{"formula": "BaCa4Te3Se2", "sg": "#8", "case": "under biaxial strain of -1.2% in the (010) plane", "xc": "DFT (PBEsol)", "volume [Å³ per atom]": 30.3}
{"formula": "Mg2SnTe3", "sg": "#164", "xc": "DFT-LDA", "volume [Å³ per atom]": 26.8}
{"formula": "C8H4N2S2", "sg": "P21/c", "xc": "SevenNet-0+D3(BJ) (machine-learned potential)", "remark": "doubtful: it relaxed to a cell whose proportions differ from the given one's by over 8%", "volume [Å³ per atom]": 11.5, "observed": "volume 11.69 Å³/atom (153 K, diffraction)"}
{"formula": "Tl2LiTiCl6", "sg": "#164", "xc": "DFT (PBEsol)", "volume [Å³ per atom]": 24.4}
{"formula": "NiCuSn2", "sg": "P21/m", "xc": "HSE06 hybrid DFT", "volume [Å³ per atom]": 17.1}
{"formula": "Mg2YSbO6", "sg": "#146", "xc": "DFT (PBEsol)", "volume [Å³ per atom]": 11.7}
{"formula": "C12H8AuN5O3", "sg": "#5", "case": "under biaxial strain of -1.5% in the (001) plane", "xc": "PET-OMat-S+D3(BJ) (machine-learned potential)", "volume [Å³ per atom]": 11.1}
{"formula": "InTe", "sg": "#221", "xc": "r2SCAN meta-GGA", "volume [Å³ per atom]": 28.8, "observed": "InTe (Fm-3m): volume 29.22 Å³/atom (diffraction)"}
{"formula": "AgTlTe2", "sg": "I-42d", "xc": "DFT (PBEsol)", "volume [Å³ per atom]": 34.1, "observed": "AgTlTe2 (I-4m2): volume 29.23 Å³/atom (diffraction)"}
{"formula": "Ga3AlPAs3", "sg": "Pmm2", "xc": "HSE06 hybrid DFT", "volume [Å³ per atom]": 22.3}
{"formula": "ZrSn3SSe7", "sg": "#156", "xc": "r2SCAN+D3(BJ)-ATM+SOC", "volume [Å³ per atom]": 25.9}
{"formula": "YNaSn2S4", "sg": "#10", "xc": "PET-MAD-S 1.6 (machine-learned potential)", "volume [Å³ per atom]": 23.6}
{"formula": "Ru5RhPt2", "sg": "#156", "xc": "MACE-MPA-0 (machine-learned potential)", "volume [Å³ per atom]": 14.4}
{"formula": "In2Ga2AlSb5", "sg": "C2", "xc": "r2SCAN meta-GGA", "volume [Å³ per atom]": 31.4}
{"formula": "La2BiAsO4Te2", "sg": "#38", "xc": "r2SCAN meta-GGA", "volume [Å³ per atom]": 20.4}
{"formula": "Ba2MnO3", "sg": "#164", "xc": "rigid-ion Morse (force field)", "volume [Å³ per atom]": 17.0, "observed": "Ba2MnO3 (Cc): volume 17.88 Å³/atom (diffraction)"}